Calculated properties

r2SCAN meta-GGA predicts that Nb3Na4SbO12 (R3c) has a net magnetization of 0.00 Bohr magnetons per atom.
the Bethe-Salpeter equation (on r²SCAN's bands, from HSE06's gap) gives ScI3 (R-3) (gap: HSE06) an energy of the lowest optically active exciton (with Eg from HSE06) of 2.63 eV.
r²SCAN, at 300 K with vibrations gives KTeOF3 (P42/n) a V(300 K) from r2SCAN with phonon contributions of 17.24 A^3/atom. As measured, it has a volume of 16.71 Å³/atom (diffraction).
r2SCAN meta-GGA gives Au2SnBr6 (Fddd) an electronic dielectric constant of 4.38.
r2SCAN meta-GGA predicts that SnLi2As2 (I-42d) has a mean atomic volume of 23.1 A^3/atom.
r2SCAN meta-GGA predicts that B20-type RhGe has a charge-current spin polarization Pj (majority spin positive) of 0.0 %, an ωp,min over all directions of 1.69 eV, a largest principal plasma frequency of 1.69 eV, a resistivity–mean free path product of 61.3 10⁻¹⁶ Ω m², a ρλ figure of merit along the optimum axis of 61.3 10⁻¹⁶ Ω m² and a highest ρλ among the transport axes of 61.3 10⁻¹⁶ Ω m².
r2SCAN meta-GGA predicts that TiPaAlO6 (P312) has a mean atomic volume of 11.3 A^3/atom.
r2SCAN meta-GGA gives Ca2Cu3Ga (Cm) a formation enthalpy of -0.22 eV per atom.
HSE06 hybrid DFT predicts that ZnO (F-43m) has a calculated VBM–CBM gap of 2.41 eV. When ZnO (F-43m) is measured, the band gap is 3.27 eV (zinc blende).
r2SCAN meta-GGA predicts that CaAlSnN3 (R3m) has a mean atomic volume of 12.4 A^3/atom.
HSE06 hybrid DFT predicts that KGeH3 (R3m) has a calculated VBM–CBM gap of 3.60 eV.
r2SCAN meta-GGA predicts that Ga4Sr (I4/mmm) has a solar absorptance of a flat surface of 38 %, a plasmonic quality factor −ε1/ε2 at 633 nm of 0.00, a reflectivity at 633 nm of 57 % and a light transmittance τv of a layer of thickness 10 nm under daylight illumination of 16 %.